DFT results

| formula | space group | system | method | remark | result | observed |
|---|---|---|---|---|---|---|
| RhPd$_{3}$La$_{4}$ | P$\bar{1}$ | ordered P1 structure with 25% unlike-atom pairs | HSE06 | doubtful: it includes the strain energy of another functional's geometry | energy of formation -0.95 eV/atom | - |
| Sn$_{3}$Np | P4/mmm | biaxially strained by +0.5% in the (100) plane | HSE06 | - | net moment 0.00 μB/atom | - |
| C$_{24}$H$_{18}$N$_{6}$ | P$\bar{1}$ | at a pressure of 0.5 GPa | HSE06+D3 | - | longest distance from H to its first shell of neighbours 1.092 Å; change in volume -4.606 % | - |
| PInO$_{3}$ | Pnma | - | PBEsol | - | bulk modulus 106 GPa | - |
| Pb2BO3Br | P321 | - | HSE06 | - | elastic constant C33 36.10 GPa; elastic constant C44 11.19 GPa; Poisson's ratio (Hill average) 0.298; longitudinal speed of sound in a polycrystal 2.863 km/s; transverse speed of sound in a polycrystal 1.537 km/s; elastic Debye temperature 184.6 K | - |
| Tl | Im-3m | - | r²SCAN | - | elastic constant C44 9.31 GPa; Poisson's ratio (Hill average) 0.407 | C44 = 12 GPa (at 523 K, by inelastic neutron scattering); Tl (α-Tl, hcp, P63/mmc): Poisson's ratio = 0.45 |
| Bi2ScS4Cl | C2/m | - | HSE06 | - | calculated band gap 2.56 eV | - |
| Zn$_{2}$PtY$_{3}$ | P$\bar{3}$m1 | - | r²SCAN | - | lattice constant a 4.977 Å; lattice constant c 6.140 Å; density 7.471 g/cm³; mean distance to the nearest neighbour 3.011 Å | - |